According to PBEsol, rhombohedral InGaNAs (R3m) (-1.5% strain applied along the [11-20] axis) has a volume of 18.6 Å³/atom.
According to PBEsol, orthorhombic ordered CdSe0.8Te0.2 (Imm2) has a lattice constant a of 4.367 Å, a lattice constant b of 21.83 Å, a lattice constant c of 6.157 Å, a density of 5.691 g/cm³ and a mean distance to the nearest neighbour of 2.651 Å.
At the LDA level, rhombohedral BiSb3Se6 (R3m) ((0001) plane strained biaxially by -4.5%) shows an energy relative to the unstrained cell of 35.95 meV/atom and a mean in-plane stress, positive in tension of -5.047 GPa.
According to MS2, hexagonal Ti3Co3Ge2Si (P-6) has a density of states within about 0.2 eV of the Fermi level of 0.642 states/eV per atom.
According to GFN1-xTB (tight binding), WNbS2Se2 (P3m1) (+0.8% biaxial strain in the (0001) plane) has a computed band gap of 0.00 eV.
At the MACE-MPA-0 (machine-learned potential) level, tetragonal FePd2Ni3 (P4mm) shows a volume of 12.7 Å³/atom.
According to PBE+D3(BJ), trigonal As3Se2S (P-3m1) has a volume of 20.1 Å³/atom.
According to MACE-MPA-0 (machine-learned potential), AgCuGa2O4 (P-6m2) has a volume of 12.0 Å³/atom.
At the TPSS level, zinc-blende InP (F-43m) shows a volume of 26.3 Å³/atom. Measurements on InP (F-43m) find a volume of 25.41 Å³/atom (diffraction).
At the LDA level, trigonal Bi2SbS3 (P3m1) shows a lowest optical phonon at the zone centre (negative if imaginary) of 22.24 cm⁻¹.
At the PBE+D3(BJ) level, In3GaP4 (P-43m) shows a computed smallest direct gap of 0.817 eV. When In0.75Ga0.25P (P63mc) is measured, the band gap is 1.6 eV (nanostructure, 10 K, photoluminescence assigned to band-to-band emission).
According to MACE-MPA-0 (machine-learned potential), rhombohedral Hf2ZrCr2N5 (R3m) ((0001) plane strained biaxially by +1.5%) has a volume of 10.8 Å³/atom.
According to PBE, tetragonal ordered W0.5Mo0.5O3 (P4/mmm) (remark: doubtful: the gap is so narrow that the bands may be inverted) has an electron effective mass of 0.22 m_e.
At the PBE level, kappa-Fe3AlC (Pm-3m) shows a magnetic moment of 0.61 μB/atom.
At the PBE+SOC level, trigonal ordered Sn0.25Si0.25Ge0.5 (P3m1) shows a density of states within about 0.2 eV of the Fermi level of 0.087 states/eV per atom.
At the PBE level, a nanosheet of Bi3AsSe6 shows a lattice constant a of 4.082 Å, a lattice constant b of 7.133 Å, a mean distance to the nearest neighbour of 2.788 Å, a height between the outermost atoms of 7.003 Å, a shortest distance from As to its first shell of neighbours of 2.495 Å and a longest distance from As to its first shell of neighbours of 3.175 Å.
According to PET-OMat-S (machine-learned potential), BaSrZrNbO6 (F-43m) (+0.8% biaxial strain in the (110) plane) has an energy relative to the unstrained cell of 1.480 meV/atom and a mean in-plane stress, positive in tension of 2.068 GPa.
According to PBE, trigonal Cd2ZnS2Se (P3m1) (+3.6% strain applied along the [11-20] axis) (remark: doubtful) has a mean electronic relative permittivity of 6.776 and a long-wavelength refractive index (mean over directions) of 2.603.
At the RPBE level, rhombohedral Cu2SnMoSe6 (R3) (remark: doubtful: it includes the strain energy of another functional's geometry) shows a formation energy of -0.13 eV/atom.
According to PBE, monoclinic AuAgPb3 (C2) (-4.5% [001] uniaxial strain, lateral dimensions fixed) has a density of states within about 0.2 eV of the Fermi level of 0.411 states/eV per atom.
According to PBE+U, trigonal MgZn5Se3Te3 (P3m1) ([11-20]–[0001] shear strain: +3.38%) (remark: doubtful: the differences between the cells may be largely numerical noise or rounding) has a hole mass (harmonic mean over directions) of 0.276 m_e.
According to PBEsol, Si4C3Ge (P63mc) (-3% uniaxial strain along [0001]) has a volume of 12.3 Å³/atom.
At the Stillinger-Weber (force field) level, orthorhombic ordered Cd0.8Hg0.2Se (Imm2) shows a shear modulus (Hill average) of 28.41 GPa and a Young's modulus (Hill average) of 72.33 GPa.
At the PBE level, trigonal GaB2N2P (P3m1) shows a bulk modulus of 194 GPa.
According to PBE, Cs2AgInCl6 double perovskite (at 0.5 gigapascals) (remark: doubtful) has a mean electronic relative permittivity of 3.699 and a long-wavelength refractive index (mean over directions) of 1.923.
According to PET-OMAD-S+D3(BJ) (machine-learned potential), trigonal InGa3Se2S2 (P3m1) has an elastic constant C44 of 12.11 GPa.
According to PBE, wurtzite AlN (P63mc) (-0.75% strain applied along the [11-20] axis) has a volume of 10.7 Å³/atom. In experiments on unstrained AlN (P63mc), the volume is 10.43 Å³/atom (diffraction).
At the HSE06@PBE level, trigonal BeCl2 (P-3m1) (+0.8% strain applied along the [1-100] axis) shows a computed smallest direct gap of 7.669 eV.
At the PET-OMat-S (machine-learned potential) level, alpha-Fe2O3 (R-3c) shows a volume of 10.6 Å³/atom. Measurements on it find a volume of 10.06 Å³/atom (diffraction).
According to LDA, CaCu5-type SrCu5 (P6/mmm) ((0001) plane strained biaxially by -2%) (remark: doubtful) has a density of states within about 0.2 eV of the Fermi level of 0.479 states/eV per atom and an energy relative to the unstrained cell of 5.073 meV/atom.
According to PBE+U, monoclinic NaAg2VF6 (P21/c) has a volume of 14.2 Å³/atom.
At the MACE-MPA-0 (machine-learned potential) level, monoclinic InGaAl2O6 (Cm) shows a formation energy of -2.43 eV/atom.